W2SeTe3 [P3m1], -2.4% biaxial strain in the (0001) plane, other dimensions held; HSE06@PBE; theoretical minimum vertical band gap: 1.469 eV
ScB2N3 [Amm2], on the lattice of AlB2N3; revPBE; theoretical minimum vertical band gap: 1.487 eV
SnZrS4, two-dimensional (2D) nanosheet, -1% in-plane biaxial strain; DFT (PBEsol) (remark: doubtful: the gap is so narrow that the bands may be crossed or inverted); theoretical minimum vertical band gap: 0.717 eV
wurtzite InP; r2SCAN+D3(BJ); theoretical minimum vertical band gap: 1.168 eV; vs lab value: InP (P63mc): band gap = 1.42 eV (nanostructure, 300 K, photoluminescence)
alpha-BiF3; GW (G₀W₀@PBE); theoretical minimum vertical band gap: 5.734 eV
ordered Sn0.5Si0.5O2 [P2, no. 3]; HSE06@PBE; theoretical minimum vertical band gap: 4.009 eV
zinc-blende Si0.5Ge0.5, pressurized to 4 GPa; GW (G₀W₀@LDA); theoretical minimum vertical band gap: 3.001 eV
cubic GeTe; PW91 (remark: doubtful: the gap is so narrow that the bands may be crossed or inverted); theoretical minimum vertical band gap: 0.143 eV
TaCu3As2I2 [Cmm2, no. 35], pressurized to 3 GPa; DFT (PBE); theoretical minimum vertical band gap: 0.694 eV
SnS2, two-dimensional (2D) nanosheet; DFT (PBEsol); theoretical minimum vertical band gap: 1.757 eV
Mg5SSe3Te [Imm2, no. 44]; DFT (PBE); theoretical minimum vertical band gap: 1.963 eV
SnGe3Si2N8 [Imm2, no. 44], ε_biax = +2% in the (001) plane, all other strains zero; HSE06@PBE; theoretical minimum vertical band gap: 2.999 eV
SiSn [F-43m]; PBE0; theoretical minimum vertical band gap: 1.899 eV
Y2O3 [P21/m, no. 11], +1.5% (010) biaxial strain; DFT (PBEsol); theoretical minimum vertical band gap: 2.784 eV; vs lab value: unstrained Y2O3 (cubic, Ia-3): band gap = 5.6 eV
ordered Ge2.5Si0.5N4 [R-3m, no. 166], +2% (10-10) biaxial strain; mBJ; theoretical minimum vertical band gap: 3.083 eV
Zr2ScKO6 [Amm2, no. 38]; WC; theoretical minimum vertical band gap: 3.716 eV
NbFeSb [F-43m]; PBE0; theoretical minimum vertical band gap: 2.758 eV
Ti2SrBaO6 [Fm-3m, no. 225]; hybrid DFT (HSE06); theoretical minimum vertical band gap: 3.195 eV; vs lab value: Ti2SrBaO6 (alloy, Pm-3m): smallest direct gap = 3.96 eV (film, optical transmittance)
Mo2W2S7Se [Pm, no. 6], -0.8% (001) biaxial strain; PBE+D3(BJ); theoretical minimum vertical band gap: 1.271 eV
NaRbH2O2 [Pm, no. 6]; HSE06@PBE; theoretical minimum vertical band gap: 4.344 eV
In2ZnSe4 [I-4, no. 82], -2% (001) biaxial strain; HSE06+D3(BJ); theoretical minimum vertical band gap: 1.858 eV; vs lab value: unstrained In2ZnSe4 (thiogallate, I-4): smallest direct gap = 1.82 eV (300 K, optical)
epsilon-InSe; GW (G₀W₀@PBE); theoretical minimum vertical band gap: 0.864 eV; vs lab value: band gap = 1.31 eV (4 K, near-band-edge photoluminescence peak)
Al4P2AsSb [P-42m]; DFT (r2SCAN); theoretical minimum vertical band gap: 0.912 eV
open-framework Si (Si24) [Cmcm, no. 63]; GW (G₀W₀@PBE); theoretical minimum vertical band gap: 1.113 eV; vs lab value: smallest direct gap = 1.51 eV (single crystal, optical absorption)